First-principles data

At the PBEsol+D3(BJ) level, orthorhombic Cd2SeTe (100) (Pmn21) (6.7 Å thick) shows an electron affinity of 3.70 eV. According to r²SCAN, vacancy-ordered double perovskite Cl6Cs2Sn (110) (Fm-3m) (3.7 Å thick) has an electron affinity of 3.61 eV. According to LAK, stolzite (O4PbW) has a formation energy of -2.26 eV/atom. In the lab, it shows a formation enthalpy of -1122 kJ/mol (298 K). According to LDA, wurtzite BP has a computed widest gap near the Fermi level of 0.957 eV and a computed gap between filled and empty levels of 0.957 eV. Experiment gives BP (F-43m) a band gap of 2.1 eV (indirect). At the WC level, the (001) surface of rock-salt AgCl (Fm-3m) (5.4 Å film) (remark: doubtful: it includes the strain energy of another functional's geometry) shows a surface energy of 0.17 J/m2. At the PBE+D3(BJ) level, the (100) surface of Rb2S3 (Cmc21) (3.7 Å film) shows an electron affinity of 2.89 eV. According to PBEsol+D3(BJ), B1 MgO (110) (10.5 Å thick) has a surface energy of 3.06 J/m2. Measurements on MgO (Fm-3m) find a surface energy of 1.2 J/m² (experimental). According to revPBE+D3(BJ), zinc-blende AlAs (F-43m) has a highest zone-centre vibration of the computed cell of 396.7 cm⁻¹. According to HSEsol, rhombohedral GeSiSn2 (11-20) (R3m) (H-terminated 8.6 Å slab) has a computed band gap of 1.51 eV. At the LDA level, Janus SnSSe (P3m1) (remark: doubtful) shows a hole mass (harmonic mean over directions) of 0.634 m_e. At the PBE level, a neutral B vacancy in Mo3B2 (P4/mbm) (30-atom cell, B-rich) shows a formation energy of 1.44 eV. According to r²SCAN, monoclinic Al2In4P3Sb3 (Cm) has a lattice constant a of 15.85 Å, a lattice constant b of 4.281 Å, a lattice constant c of 10.34 Å and a β of the conventional cell of 106.0 °. According to r²SCAN+rVV10, a 2D sheet of hexagonal BN (P-6m2) (3 layers thick) has a mean electron effective mass of 0.49 m_e. At the r²SCAN+D4 level, a substitutional aluminum atom in cubic Au (Fm-3m) (substitution level 1/27) (remark: doubtful: it includes the strain energy of another functional's geometry) shows a substitution energy of -1.10 eV. At the PBEsol level, a slab cut parallel to the (100) plane of Si2Zr3 (~11 Å thick, outermost Si replaced by As) shows a work function of 3.76 eV. According to r²SCAN+D3(BJ), rhombohedral NSr2 (11-20) (R-3m) (7.6 Å thick) (remark: doubtful: it includes the strain energy of another functional's geometry) has a surface energy of 0.72 J/m2. According to PBE0, a neutral vacancy on the selenium sublattice (site 2 of 2) in monoclinic Ag3KSe2 (C2/m) (cell size N_atoms = 36) has a computed widest gap near the Fermi level of 2.104 eV and a computed gap between filled and empty levels of 2.104 eV. In the lab, undoped Ag3KSe2 (C2/m) shows an optical gap of 1.0 eV (roughly, an indirect gap, at an unstated temperature, by UV–vis spectroscopy). According to PBEsol, a neutral vacancy on the chromium sublattice in tetragonal AlCr4CuS8 (I-4m2) (cell size N_atoms = 28) has a computed gap between filled and empty levels of 0.000 eV. According to PBEsol, hexagonal NbP (P-6m2) has a density of states within about 0.2 eV of the Fermi level of 0.289 states/eV per atom and a mean Fermi velocity of 3.050 10⁵ m/s. According to PBE, neutral interstitial hydrogen in cubic BaF8Sr3 (Pm-3m) (24-atom cell, μ_i = μ_i(pure element)) has a formation energy of 2.42 eV. According to PBE, orthorhombic IrSbTe (Pca21) (remark: doubtful: it includes the strain energy of another functional's geometry) has a formation energy of -0.25 eV/atom. According to PET-MAD-S 1.6 (machine-learned potential), matlockite ClFPb (100) (10.2 Å thick) has a surface energy of 0.38 J/m2. At the rVV10 level, In substituting for W (site 2 of 2) in W3MoSe8 (Imm2) (1 in 6) shows a computed widest gap near the Fermi level of 0.398 eV and a computed gap between filled and empty levels of 0.000 eV. At the PET-MAD-S 1.6 (machine-learned potential) level, Pb4Te3Se (Pm-3m) (remark: doubtful: the cell and its end members may not have kept one structure) shows an energy of mixing from PbSe and PbTe in the Fm-3m structure of 25.70 meV/atom.